Computed values

[GW (G0W0 from r2SCAN)] monoclinic HfO2 (P21/c), start: r²SCAN: computed E_gap = 6.2 eV [experiment: band gap = 5.9 eV]
[r²SCAN] ScP₃O₉ (P1̄): total magnetic moment per atom = 0.0 μB/atom
[HSE] Au2SnO3 (P212121): computed minimum direct energy gap = 1.02 eV
[r2SCAN+rVV10] Mg3MoO6 (R-3): theoretical density = 4.11 g/cm3, energy relative to competing phases = 51 meV/atom, cohesive energy of the solid = 5.52 eV per atom
[the RPA on the bulk modulus (on r2SCAN's orbitals)] B3 BeSe: B0 (RPA) = 82 GPa [experiment: bulk modulus = 92.2 GPa]
[r²SCAN] Ba₃As₂O₈ (R3̄m): crystal elongation from the Wulff construction = 1, degree of flatness of the equilibrium particle shape = 1.3, fractional area of the dominant set of symmetry-equivalent faces on the Wulff polyhedron = 27 %, area-averaged γ of the equilibrium crystal shape (ECS) = 0.65 J/m2, formation energy of a 5 nm nanoparticle = -2.442 eV per atom, equilibrium morphology sphericity = 0.94
[r²SCAN] CrMnCoSi (F-43m): G = 105 GPa, Young modulus = 260 GPa
[GGA-PBEsol] Ir₃ZrMg₂ (Cmmm): total magnetic moment per atom = 0.0 μB/atom
[r²SCAN] Zr₂O (Pbcn): theoretical density = 6.91 g/cm3, energy relative to competing phases = 5 meV/atom, cohesive energy of the solid = 6.72 eV per atom, electronic DOS g(EF) = 0.30 per eV per atom
[r²SCAN] Ir₃Ni₂Sr(303̄1) (P6/mmm), spin-paired calculation: surface energy σ = 2.0 J/m2
[r2SCAN+rVV10] sudburyite (PdSb) (P63/mmc): mean atomic volume = 20 Å³/atom [experiment: volume = 20.10 Å³/atom (diffraction)]
[r²SCAN] AlHg₂CuTe₄ (Pmn2₁): theoretical density = 6.69 g/cm3, energy relative to competing phases = 9 meV/atom, cohesive energy of the solid = 2.49 eV per atom
[HSE] ZnK₂Te₂ (Ibam): computed E_gap = 2.9 eV [experiment: band gap = 3.0 eV (powder, optical)]
[r²SCAN] Pt₂Ge₃(2 1 0) (Pnma): vacuum work function = 4.7 eV
[HSE] BeMgTe₂ (I4̄2d): computed minimum direct energy gap = 2.89 eV, computed band gap including spin-orbit coupling = 2.61 eV
[r²SCAN] Co₅Fe₂Si (Pbam): total magnetic moment per atom = 1.6 μB/atom
[r²SCAN] CdCu₂SiTeS₃(1 1 1) (Cm) (remark: a learned potential puts a cut that couldn't be used 0.12 J/m² lower): semilocal electron affinity χ = E_vac − EC = 4.15 eV, VBM depth below vacuum (semi-local functional) = 5.17 eV
[r2SCAN+rVV10] AgCuZnSiTe4 (I-4): bulk modulus K = 55 GPa
[the study of adsorption in HSE06 (starting from r2SCAN's structures)] CuY₅Te₄(0 0 1) (I4/m): HSE06 adsorption energy of CO = -1.92 eV
[an optimally tuned hybrid (PBE-based, with a spin-orbit correction)] WLaBO₆ (P2₁): computed Eg^dir − Eg (optimally tuned hybrid) = 0.33 eV
[G0W0 from r2SCAN, with the vacuum from r2SCAN] ordered Ba₀.₅Sr₀.₅TiO₃(2 1 1) (Fm3̄m) (remark: the crystal distorts in a learned potential): ionisation energy of the most stable surface (G₀W₀) = 6.99 eV, electron affinity χ of the lowest-energy surface from G_0W_0 = 3.57 eV
[r²SCAN] WTiSi (Pnma): G = 116 GPa, Young modulus = 293 GPa
[r²SCAN] Ir₇Mg₄Ge₆(2 1 1) (Im3̄m): surface energy σ = 1.6 J/m2
[r²SCAN] Al₂InP₃ (Cc): computed E_gap = 2.0 eV
[TASK] CdTi2O5 (Cmcm): excess of the minimum direct energy gap over Eg (DFT, TASK functional) = 0.10 eV
[an optimally tuned hybrid (PBE-based)] SbS₂ (C2/m): tuned short-range Fock exchange fraction α = 20.9 %, mean-square spread of the Wannier orbital chosen for optimal tuning = 3.34 Å²
[PBEsol, with HSE06's band energies] corundum-type In₂O₃, carriers: electrons: μn from full matrix elements, maximum over axes = 500 cm²/Vs, basal-plane electron mobility (tetragonal, trigonal or hexagonal crystal) = 500 cm²/Vs, electron mobility along the c axis of a tetragonal, trigonal or hexagonal crystal = 450 cm²/Vs, electron weighted mobility μw (mobility × DOS mass^(3/2)) = 46 cm²/Vs, electron transport lifetime τtr = 60 fs, thermopower magnitude at an electron density of 10¹⁸ cm⁻³ from the same model = 240 uV/K
[r²SCAN] Zr₄GaN₃ (P6₃/mmc), F interstitial defect: interstitial fluorine binding energy = 3.23 eV, partial atomic volume of a single added F atom = 5.4 Å³, ΔM_tot of the cell on adding one F atom = 0.00 μB
[r²SCAN] In₂RhBa (Cmcm): theoretical density = 7.46 g/cm3, energy relative to competing phases = -13 meV/atom, cohesive energy of the solid = 3.66 eV per atom, electronic DOS g(EF) = 0.44 per eV per atom
[r²SCAN] CuMg8Al15O32 (R-3m): mean atomic volume = 9 Å³/atom
[r²SCAN] Y₅Si₄ (P2₁/c): G = 44 GPa, Young modulus = 111 GPa
[r²SCAN] filled β-Mn-type Ni₂Mo₃N: G = 152 GPa, Young modulus = 390 GPa